With HSE06+D3, we obtain for dry ice (CO2) a lattice parameter a of 5.663 Å, a theoretical density of 1.609 g/cm³, an avg. NN distance rNN of 1.162 Å and a min. NN distance for C of 1.162 Å. In the lab, CO2 (Pa-3) shows a = 5.63 Å (C2 type) and a density of 1530 kg/m³, or 1.53 g/cm³ (solid, 194 K).
Calculations on UNCl [P4/nmm] (+2% uniaxial strain along [001]) with PBEsol yield a lattice parameter a of 3.799 Å, a c-axis lattice parameter of 7.109 Å, a theoretical density of 9.304 g/cm³, an avg. NN distance rNN of 2.503 Å, a shortest bond length from Cl to its first coordination sphere of 3.059 Å and a longest Cl bond length in the first coordination shell of 3.328 Å. In the lab, unstrained UNCl (P4/nmm) shows a = 3.979, c = 6.811 Å (diffraction).
Calculations on PdPt3Se8 [R-3] (+1.6% biaxial strain in the (0001) plane) with r²SCAN yield a lattice parameter a of 8.924 Å, a c-axis lattice parameter of 10.47 Å, a theoretical density of 9.130 g/cm³, an avg. NN distance rNN of 2.549 Å, a shortest bond length from Se to its first coordination sphere of 2.532 Å and a longest Se bond length in the first coordination shell of 2.836 Å.
With PBEsol, we obtain for Ru6CoNi3 [P4mm] (-3.6% biaxial strain in the (001) plane) a lattice parameter a of 2.504 Å, a c-axis lattice parameter of 18.82 Å, a theoretical density of 11.84 g/cm³, an avg. NN distance rNN of 2.504 Å, a shortest bond length from Ni to its first coordination sphere of 2.504 Å and a longest Ni bond length in the first coordination shell of 2.583 Å.
Calculations on AgC4N3 [Ima2] with r2SCAN+D3(BJ) yield a lattice parameter a of 7.843 Å, a unit-cell edge length b of 9.508 Å, a c-axis lattice parameter of 6.384 Å, a theoretical density of 2.762 g/cm³, an avg. NN distance rNN of 1.312 Å and a shortest bond length from Ag to its first coordination sphere of 2.108 Å. When it is measured, a = 8.064, b = 9.777, c = 6.279 Å (single crystal, 100 K, single-crystal X-ray diffraction, on the paper's own axes).
Calculations on RuOCl2 [Immm] (at 4 GPa) with r2SCAN+D3(BJ) yield a lattice parameter a of 3.521 Å, a unit-cell edge length b of 3.627 Å, a c-axis lattice parameter of 10.45 Å, a theoretical density of 4.678 g/cm³, an avg. NN distance rNN of 2.092 Å and a shortest bond length from O to its first coordination sphere of 1.813 Å. As measured, RuOCl2 (Immm) has a = 3.52 Å (on the paper's own axes).
With r²SCAN, we obtain for ZrTa2TiO8 [P2/m] (at 7.5 GPa) a lattice parameter a of 4.752 Å, a unit-cell edge length b of 3.088 Å, a c-axis lattice parameter of 9.425 Å, a theoretical density of 7.550 g/cm³, an avg. NN distance rNN of 1.996 Å and a mean distance d_avg of the 6 nearest atoms from the Zr site of 2.073 Å.
With PBEsol, we obtain for MnO2 [Pnnm] a lattice parameter a of 4.336 Å, a unit-cell edge length b of 4.412 Å, a c-axis lattice parameter of 2.832 Å, a theoretical density of 5.329 g/cm³, an avg. NN distance rNN of 1.867 Å and a shortest bond length from Mn to its first coordination sphere of 1.867 Å. Experiment gives MnO2 (pyrolusite, P42/mnm) a density of 5.026 g/cm³ (given as specific gravity).
With r²SCAN, we obtain for PtSn4-type IrSn4 (-3.6% biaxial strain in the (010) plane) a lattice parameter a of 6.122 Å, a unit-cell edge length b of 11.93 Å, a c-axis lattice parameter of 6.077 Å, a theoretical density of 9.988 g/cm³, an avg. NN distance rNN of 2.731 Å and a shortest bond length from Ir to its first coordination sphere of 2.731 Å.
Calculations on C6H8I4Hg2N2 [P-1] (at 8 GPa) with r2SCAN+D3(BJ) yield a lattice parameter a of 3.927 Å, a unit-cell edge length b of 7.470 Å, a c-axis lattice parameter of 10.37 Å, a theoretical density of 5.800 g/cm³, an avg. NN distance rNN of 1.556 Å and a shortest bond length from C to its first coordination sphere of 1.082 Å.
With r²SCAN, we obtain for Cu3SbSe4 [Fmm2] a lattice parameter a of 8.005 Å, a unit-cell edge length b of 8.011 Å, a c-axis lattice parameter of 11.30 Å, a theoretical density of 5.758 g/cm³ and an avg. NN distance rNN of 2.426 Å. As measured, Cu3SbSe4 (sphalerite) has a density of 6 g/cm³ (experimental).
With r²SCAN, we obtain for Ca3Cu2O5 [Immm] (-0.5% biaxial strain in the (010) plane) a lattice parameter a of 3.205 Å, a unit-cell edge length b of 3.820 Å, a c-axis lattice parameter of 19.75 Å, a theoretical density of 4.494 g/cm³, an avg. NN distance rNN of 2.054 Å and a shortest bond length from O to its first coordination sphere of 1.910 Å.
With r²SCAN, we obtain for HfPdCu [I4mm] (-1.5% biaxial strain in the (110) plane) a lattice parameter a of 3.369 Å, a c-axis lattice parameter of 8.234 Å, a theoretical density of 12.39 g/cm³, an avg. NN distance rNN of 2.721 Å, a shortest bond length from Hf to its first coordination sphere of 2.725 Å and a longest Hf bond length in the first coordination shell of 2.778 Å.
Calculations on okayamalite (Ca2B2SiO7) with r²SCAN yield a lattice parameter a of 7.114 Å, a c-axis lattice parameter of 4.818 Å, a theoretical density of 3.294 g/cm³ and an avg. NN distance rNN of 1.637 Å. As measured, it has a = 7.125, c = 4.818 Å (diffraction).
Calculations on In3Ga3AsP5 [Pm] with HSE06 yield a lattice parameter a of 6.952 Å, a unit-cell edge length b of 12.20 Å, a c-axis lattice parameter of 6.952 Å, a theoretical density of 4.411 g/cm³, an avg. NN distance rNN of 2.426 Å and an angle between the a and c axes of the conventional cell of 90.77 deg.
With r²SCAN, we obtain for Mg2SnSiN4 [I-4] (-3% biaxial strain in the (001) plane) a lattice parameter a of 4.561 Å, a c-axis lattice parameter of 9.147 Å, a theoretical density of 4.389 g/cm³, an avg. NN distance rNN of 1.870 Å, a shortest bond length from Mg to its first coordination sphere of 2.052 Å and a longest Mg bond length in the first coordination shell of 2.079 Å.
With HSE06, we obtain for NaCaP [F-43m] a lattice parameter a of 6.766 Å, a theoretical density of 2.017 g/cm³ and an avg. NN distance rNN of 2.930 Å.
With r²SCAN, we obtain for Zn2MoO4 [C2/c] (remark: doubtful: the cell may not be fully relaxed) a lattice parameter a of 7.853 Å.
Calculations on TaMo8 [I4/mmm] with r²SCAN yield a lattice parameter a of 9.506 Å, a c-axis lattice parameter of 3.171 Å, a theoretical density of 10.99 g/cm³, an avg. NN distance rNN of 2.721 Å, a shortest bond length from Mo to its first coordination sphere of 2.694 Å and a longest Mo bond length in the first coordination shell of 2.770 Å.
Calculations on La2RhNiB2N2 [P-4m2] with r²SCAN yield a lattice parameter a of 3.774 Å, a c-axis lattice parameter of 7.567 Å, a theoretical density of 7.536 g/cm³ and an avg. NN distance rNN of 1.910 Å.
With r²SCAN, we obtain for X2-Sc2SiO5 a lattice parameter a of 13.71 Å, a unit-cell edge length b of 6.438 Å, a c-axis lattice parameter of 9.984 Å, a theoretical density of 3.486 g/cm³, an avg. NN distance rNN of 1.773 Å and an angle between the a and c axes of the conventional cell of 121.1 deg. Experiment gives it a density of 3.52 g/cm³ (monoclinic C2/c, single crystal).
With PBEsol, we obtain for SmFeGe [P4/nmm] a lattice parameter a of 4.086 Å, a c-axis lattice parameter of 6.703 Å, a theoretical density of 8.274 g/cm³ and an avg. NN distance rNN of 2.570 Å.
Calculations on Na2PdBr6 [R-3] with rev-vdW-DF2 yield a lattice parameter a of 7.065 Å, a c-axis lattice parameter of 17.05 Å, a theoretical density of 4.272 g/cm³ and an avg. NN distance rNN of 2.606 Å.
With r2SCAN+D3(BJ), we obtain for C5N4 [R3c] a lattice parameter a of 8.709 Å, a c-axis lattice parameter of 11.35 Å, a theoretical density of 1.551 g/cm³ and an avg. NN distance rNN of 1.189 Å. When C5N4 (R3c) is measured, a = 9.062, c = 11.625 Å.